Computed values

La2VZnN (space group #123) was studied in r²SCAN, where its atomic volume equals 22 Å^3/atom.

Within r²SCAN, Ti3PdZn4 (space group #123) is found to have an atomic volume of 15 Å^3/atom.

Within r²SCAN+U, Cs2KMoF6 (space group #225) is found to have an atomic volume of 20 Å^3/atom.

Within r²SCAN+rVV10, Ba2MnS3 (space group #63) is found to have an atomic volume of 29 Å^3/atom. Experimentally, Ba2MnS3 (Pnma) has a volume of 27.35 Å³/atom (25 K, diffraction).

Within r²SCAN, Ce5Al (space group #191) is found to have an atomic volume of 26 Å^3/atom.

Within r²SCAN, SrMgZn2In (space group #44) is found to have an atomic volume of 24 Å^3/atom.

NbFe3Al2 (space group #12) was studied in r²SCAN, where its atomic volume equals 13 Å^3/atom.

Within r²SCAN, Ba6RhAg (space group #148) is found to have an atomic volume of 52 Å^3/atom.

ScTa5C6 (space group #12) was studied in r²SCAN, where its atomic volume equals 11 Å^3/atom.

Within r²SCAN, La2CuZn3 (space group #69) is found to have an atomic volume of 22 Å^3/atom.

Ca2AgGa (space group #225) was studied in r²SCAN, where its atomic volume equals 25 Å^3/atom.

La3Mg2Pt2AuIn (space group #38) was studied in r²SCAN, where its atomic volume equals 24 Å^3/atom.

SrAg (space group #63) was studied in r²SCAN, where its atomic volume equals 32 Å^3/atom. When SrAg (Pnma) is measured, the volume is 31.64 Å³/atom (diffraction).

Ni4Pt5 (space group C2/m) was studied in r²SCAN, where its atomic volume equals 13 Å^3/atom.

Within r²SCAN, TiCoAl5 (space group #123) is found to have an atomic volume of 15 Å^3/atom.

Cs3Rb2AtO6 (space group C2/m) was studied in r²SCAN, where its atomic volume equals 22 Å^3/atom.

Within r²SCAN, AgRhO2 (space group #194) is found to have an atomic volume of 13 Å^3/atom.

La2Pt4SnGe3 (space group #115) was studied in r²SCAN, where its atomic volume equals 20 Å^3/atom.

Cs2PdI2Br4 (space group #139) was studied in r²SCAN+rVV10, where its atomic volume equals 35 Å^3/atom. Experimentally, it has a volume of 36.38 Å³/atom (diffraction).

Within r²SCAN, La2Pd3PtAl2 (space group P3m1) is found to have an atomic volume of 21 Å^3/atom.

YCu2Ga5 (space group Immm) was studied in r²SCAN, where its atomic volume equals 17 Å^3/atom.

Ca2PtAl3 (space group #166) was studied in r²SCAN, where its atomic volume equals 20 Å^3/atom.

Within r²SCAN, Mg3AgSn2 (space group P4/mmm) is found to have an atomic volume of 22 Å^3/atom.

Fe3Sb (space group #225) was studied in r²SCAN, where its atomic volume equals 14 Å^3/atom.

Li2YbPuF8 (space group #82) was studied in r²SCAN, where its atomic volume equals 12 Å^3/atom.

V5CrFe2 (space group #139) was studied in r²SCAN, where its atomic volume equals 13 Å^3/atom.

Within r²SCAN+rVV10, NBrCl (space group #2) is found to have an atomic volume of 26 Å^3/atom.

Within r²SCAN+U, NaAgPuCl6 (space group #163) is found to have an atomic volume of 27 Å^3/atom.

Within r²SCAN, ScHf3Si4 (space group #6) is found to have an atomic volume of 17 Å^3/atom.

Within r²SCAN+rVV10, La3AsP2 (space group #139) is found to have an atomic volume of 28 Å^3/atom.

Ti4Ir5Ga (space group #123) was studied in r²SCAN, where its atomic volume equals 15 Å^3/atom.

Within r²SCAN, HoBiCd2O6 (space group #146) is found to have an atomic volume of 14 Å^3/atom.